First-principles data

According to AK13, Cd₄Hg₂Se₂TeS₃ (C2) (under 6 GPa pressure) has a theoretical smallest valence-to-conduction band gap at the same k-point of 1.628 eV.
At the HISS level, Cu₂ZnZrS₂Te₂ (Fmm2) (under 4 GPa pressure) shows a theoretical smallest valence-to-conduction band gap at the same k-point of 2.099 eV.
At the GW (G0W0@r2SCAN) level, Ge₂Te₅ (C2/m) (using the Sn₂Te₅ cell parameters) shows a theoretical smallest valence-to-conduction band gap at the same k-point of 1.067 eV.
According to DFT-HSE06, SnGeSi4 (I-4m2) (-2.25% biaxial strain in the (001) plane) has a theoretical smallest valence-to-conduction band gap at the same k-point of 0.934 eV.
According to DFT-PBEsol, In2Al2P3Sb (Pmm2) (on the lattice of In2Al2P3As) has a theoretical smallest valence-to-conduction band gap at the same k-point of 0.447 eV.
According to DFT-r2SCAN, KAsO₃ (R3̄) has a theoretical smallest valence-to-conduction band gap at the same k-point of 4.127 eV.
At the DD-RSH-CAM level, Ca₃SeC₃ (P6̄m2) ((0001) in-plane biaxial strain of +2%) shows a theoretical smallest valence-to-conduction band gap at the same k-point of 2.875 eV.
At the DFT-PBEsol level, Mg₂SiO₄ (Fd3̄m) ((110) in-plane biaxial strain of +2%) shows a theoretical smallest valence-to-conduction band gap at the same k-point of 4.536 eV. In the lab, unstrained Mg2SiO4 (Pnma) shows an optical gap of 8.4 eV (optical absorption and reflectivity).